Computed values

| compound | symmetry | measured | method | remark | result |
|---|---|---|---|---|---|
| CrVO4 | I41md | CrVO4 (Cmcm): ordered moment = 2.1 μB (powder, for Cr, 4.2 K, low-resolution neutron diffraction) | PBE+U | - | site magnetic moment (max.) 2.36 Bohr magnetons; magnetization 0.58 T; energy of the lowest non-ferromagnetic order relative to the ferromagnetic state 25 meV per magnetic atom |
| Co2NiP | I-4 | - | r2SCAN meta-GGA | - | site magnetic moment (max.) 1.83 Bohr magnetons; magnetization 0.75 T; Fermi-level spin polarization magnitude 27 %; energy of the lowest non-ferromagnetic order relative to the ferromagnetic state 24 meV per magnetic atom |
| NiCoMnGe | F-43m | NiCoMnGe (alloy, Fm-3m): saturation moment per atom = 1.025 μB (5 K, magnetisation isotherm to 50 kOe) | DFT (PBEsol) | - | site magnetic moment (max.) 3.10 Bohr magnetons; magnetization 1.16 T; Fermi-level spin polarization magnitude 49 %; energy of the lowest non-ferromagnetic order relative to the ferromagnetic state 8 meV per magnetic atom |
| tetragonal rubidium superoxide | I4/mmm | - | r2SCAN meta-GGA | - | site magnetic moment (max.) 0.31 Bohr magnetons |
| Sr4AsS2 | Cmmm | - | r2SCAN+rVV10 | - | site magnetic moment (max.) 0.04 Bohr magnetons; magnetization 0.05 T; energy of the lowest non-ferromagnetic order relative to the ferromagnetic state 32 meV per magnetic atom |
| BeIr4Gd | Cmmm | - | r2SCAN meta-GGA | - | site magnetic moment (max.) 7.00 Bohr magnetons; magnetization 0.00 T; Fermi-level spin polarization magnitude 0.0 % |
| cesium tetrachlorochromate(II) (Cs2CrCl4) | Cmce | - | r2SCAN meta-GGA | - | site magnetic moment (max.) 3.45 Bohr magnetons; magnetization 0.21 T; energy of the lowest non-ferromagnetic order relative to the ferromagnetic state 0.0 meV per magnetic atom |
| Sr2CuCrO3S | P4/nmm | - | r2SCAN meta-GGA | - | site magnetic moment (max.) 2.23 Bohr magnetons; magnetization 0.00 T; energy of the lowest non-ferromagnetic order relative to the ferromagnetic state -11 meV per magnetic atom |
| ordered VBr2.5Cl0.5 | P1 | - | r2SCAN+U+rVV10 | - | site magnetic moment (max.) 1.81 Bohr magnetons; magnetization 0.00 T; energy of the lowest non-ferromagnetic order relative to the ferromagnetic state -1 meV per magnetic atom |
| Cs2NiO3 | Cmcm | - | r2SCAN meta-GGA | - | site magnetic moment (max.) 1.79 Bohr magnetons; magnetization 0.00 T; energy of the lowest non-ferromagnetic order relative to the ferromagnetic state -274 meV per magnetic atom |
| CrBaSe2 | Pmmn | - | r2SCAN meta-GGA | the magnetic order is undecided | site magnetic moment (max.) 3.49 Bohr magnetons; magnetization 0.42 T; Fermi-level spin polarization magnitude 100 %; energy of the lowest non-ferromagnetic order relative to the ferromagnetic state 1 meV per magnetic atom |
| YCs2F6 | Fm-3m | - | r2SCAN meta-GGA | - | site magnetic moment (max.) 0.16 Bohr magnetons; magnetization 0.06 T; Fermi-level spin polarization magnitude 100 %; energy of the lowest non-ferromagnetic order relative to the ferromagnetic state 2 meV per magnetic atom |